crystal, symmetry, system, theory, remark, result, experiment
Cu8Ag(0001) slab, "R-3, #148", 12.5 Å film, SOGGA, doubtful, density of states within about 0.2 eV of the Fermi level 0.351 states/eV per atom, -
L12 Cu3Au, -, "Si replacing Au (Si_Au), 1 in 8", DFT-PBEsol, -, lattice constant a 3.700 Å; mean distance from the doped site to its 12 nearest neighbours 2.557 Å; change in volume per atom -1.183 %, -
SnCdGe2O7, "Imma, #74", "neutral O vacancy (V_O) (site 1 of 4), 44-atom cell", hybrid DFT (HSE06), -, mean outward shift of the defect site's first shell of neighbours -0.064 Å; largest shift of a host atom 0.085 Å, -
La2Zn6Ge3, P-62m, "(10-10) surface, 6.6 Å film", DFT (r2SCAN), -, surface energy 1.05 J/m2, -
tantalum monoxide (TaO), "Pm-3m, #221", "(110) slab, 9.9 Å film", AM05, -, computed band gap 0.00 eV, -
Hf5Se7Te3, "P3m1, #156", -, HSE06+D3(BJ), -, density of states within about 0.4 eV of the Fermi level 0.154 states/eV per atom, -
germanium monosulfide (GeS), "R3m, #160", "O replacing S (O_S), 1 in 16", DFT-PBEsol, -, lattice constant a 3.734 Å; lattice constant c 9.485 Å; mean distance from the doped site to its 6 nearest neighbours 2.667 Å; change in volume per atom -0.654 %, -
Sb4As2Te3S, Cm, -, HSE06+D3(BJ), doubtful: it includes the strain energy of another functional's geometry, formation energy -0.07 eV/atom, -
InAl2As2Sb, I-4m2, -, DFT (r2SCAN), -, computed widest gap near the Fermi level 1.123 eV; computed gap between filled and empty levels 1.123 eV, -
lutetium orthovanadate (LuVO4), "C2/c, #15", "Sc replacing Lu (Sc_Lu), 1 in 4", rSCAN, -, computed widest gap near the Fermi level 2.791 eV; computed gap between filled and empty levels 2.791 eV, "LuVO4 (I41/amd): optical gap = 3.76 eV (at an unstated temperature, by optical absorption, on a single crystal)"
magnesium hafnate (MgHfO3), "R-3, #148", "(10-11) slab, 8.7 Å film", DFT (r2SCAN), -, ionization potential 6.57 eV, -
Pd6S, "P-31c, #163", "neutral Pd interstitial (Pd_i), 42-atom cell", DFT (r2SCAN), -, largest shift of a host atom 0.408 Å, -
Al4PAsSb2, "P3m1, #156", "neutral Al vacancy (V_Al) (next to 3 P and 1 Sb), 32-atom cell", DFT (LDA), doubtful, net spin moment of the cell 0.219 μB; largest spin moment on one atom 0.015 μB, -
PdHfSi, "Pnma, #62", "neutral Pd-on-Si antisite defect (Pd_Si), 24-atom cell, from the pure elements", SCAN, doubtful: it includes the strain energy of another functional's geometry, formation energy 1.72 eV, -
Ni4Zr3Si4, "Immm, #71", -, MS-PBEl, -, density of states within about 0.4 eV of the Fermi level 0.393 states/eV per atom, -
In2NbHf5, "C2/m, #12", "Sn replacing In (Sn_In), 1 in 8", hybrid DFT (HSE06), doubtful: it includes the strain energy of another functional's geometry, substitution energy -0.14 eV, -